With HSE, we obtain for tetragonal Zn₃P₂ a calculated energy band gap of 1.2 eV. In experiments on it, the band gap is 1.5 eV (tetragonal, direct). Calculations on orthorhombic SrPbO3 [Pnma] with PBE+D3 yield a formation enthalpy of -1.8 eV per atom. In experiments on it, the formation enthalpy is -949.4 kJ/mol (powder, 298.15 K, isoperibol solution calorimetry in 6M HCl). Calculations on tetragonal AgGaS₂ with PBE0 (remark: the highest polar mode's) yield a zone-center TO phonon frequency of 363 1/cm. Calculations on CeMoO₄Cl [Pc, No. 7] with HSE yield a volume per atom of 16 A^3/atom. Measurements on it find a volume of 15.71 Å³/atom (297 K, diffraction). Calculations on type-I clathrate Ba₄Cu₃Ge₂₀ with r2SCAN+D4 yield a formation enthalpy of -0.3 eV per atom. Calculations on Ru2TiSi [Fm-3m] with PBE0 yield a formation enthalpy of -1.2 eV per atom. With r²SCAN, we obtain for BaZnF₄ [Cmc2₁, No. 36] (remark: of the electrons alone, at long wavelengths) a birefringence Δn of 0.0316. Calculations on BaTi₅O₁₁ [P2₁/c, No. 14] with BLYP yield an electronic contribution to the dielectric constant of 5.72.